compound  symmetry  case  measured  functional  remark  result
Be12Ta  I4/mmm, no. 139  +4.5% biaxial strain parallel to (100), zero out-of-plane strain  -  PBEsol  -  density of states within about 0.4 eV of the Fermi level 0.201 states/eV per atom; mean in-plane stress, positive in tension 13.89 GPa
Ta5Ge3  P63/mcm, no. 193  -  -  PBE  doubtful  density of states within about 0.4 eV of the Fermi level 0.651 states/eV per atom
wurtzite InP  P63mc  -  InP (F-43m): microindentation hardness 435 kgf/mm², longitudinal speed of sound 5.13 km/s, transverse speed of sound 3.08 km/s; InP (zincblende, F-43m): Poisson's ratio 0.369 (single crystal, 300 K, stress and transverse strain within {111} plane, from measured elastic constants, ultrasonic wave velocities)  PBEsol  -  elastic constant C33 130.5 GPa; elastic constant C44 26.35 GPa; Poisson's ratio (Hill average) 0.295; Vickers hardness (empirical estimate) 4.803 GPa; longitudinal speed of sound in a polycrystal 4.781 km/s; transverse speed of sound in a polycrystal 2.579 km/s
FeC2N2S2  P-1, no. 2  +1.6% equibiaxial strain in (001)  unstrained FeC2N2S2 (C2/m): volume 16.92 Å³/atom (10 K, diffraction)  rVV10  -  volume 16.0 Å³/atom
alpha-Zn3P2  -  -2% [110] uniaxial strain  unstrained Zn3P2 (P42/nmc): band gap 1.5 eV (300 K, direct)  LDA  doubtful: the gap is so narrow that the bands may be crossed or inverted  calculated smallest direct gap 0.121 eV
ordered Cd0.5Zn0.5S0.75Se0.25  P3m1, no. 156  +3.6% axial strain along [1-100] at fixed cross-section  -  HSE06@PBE  -  calculated band gap 1.54 eV
GeSi13  Cm  -3% biaxial strain in the (001) plane  -  PBEsol  -  energy relative to the unstrained cell 22.15 meV/atom; mean in-plane stress, positive in tension -5.995 GPa
HfZrO3Se  Pmm2  -  -  r²SCAN  -  calculated smallest direct gap 1.455 eV
ordered InP0.5Sb0.5  P3m1, no. 156  +1.5% [0001] uniaxial strain  -  PBE  without LO-TO splitting  highest zone-center phonon frequency 271 cm-1
CaMg2Sb2  P-3m1, no. 164  -  -  PBE  -  elastic Debye temperature 279.9 K
HfNbC2  P-6m2, no. 187  in the TaNbC2 lattice  -  SCAN  -  density of states within about 0.2 eV of the Fermi level 0.600 states/eV per atom; mean Fermi velocity 3.339 10⁵ m/s
IrCoSi2  Pmn21, no. 31  -  -  LDA  -  volume 12.5 Å³/atom
ordered AlAs0.25P0.25Sb0.5  Fmm2, no. 42  -  -  PW91  -  hole mass (harmonic mean over directions) 0.358 m_e
CrOBr  -  sheet  -  PBE+U  -  ionization energy 6.20 eV
Co3NiSi8  Pm-3m, no. 221  -1.5% equibiaxial strain in (110)  -  PBE  -  volume 12.7 Å³/atom
TiNbCo4  R-3m, no. 166  -  -  r²SCAN  -  density of states within about 0.4 eV of the Fermi level 1.328 states/eV per atom
Al4BiAs2Sb  R3m, no. 160  -  -  MACE-MPA-0 (machine-learned potential)  -  volume 27.0 Å³/atom
PbTi2NbO6  P4/mmm, no. 123  -  -  PBE+rVV10L  -  density of states within about 0.2 eV of the Fermi level 0.731 states/eV per atom
NbSiC2  R3m, no. 160  Pm-ordered, unlike-pair fraction 50%  -  PET-OMat-S (machine-learned potential)  -  energy relative to the R3m order 1.175 meV/atom
ordered Ba0.5Sr0.5ZrO3  Fm-3m, no. 225  -  -  MACE-MPA-0 (machine-learned potential)  without LO-TO splitting  highest zone-center phonon frequency 780 cm-1
B4SbP3  P-43m, no. 215  +2% equibiaxial strain in (110)  -  PBE+D3(BJ)  -  hole mass (harmonic mean over directions) 0.295 m_e
PbGeO2  -  sheet  -  WC  -  calculated smallest direct gap 2.868 eV
ordered BiSbS1.5Te1.5  Cm, no. 8  -  -  LDA  -  formation energy -0.19 eV/atom
fluorite ZrO2  -  at 12 GPa  ZrO2 (monoclinic, P21/c) at ambient pressure: highest zone-centre phonon 753 cm⁻¹ (powder, Raman spectroscopy)  r²SCAN  without LO-TO splitting  highest zone-center phonon frequency 611 cm-1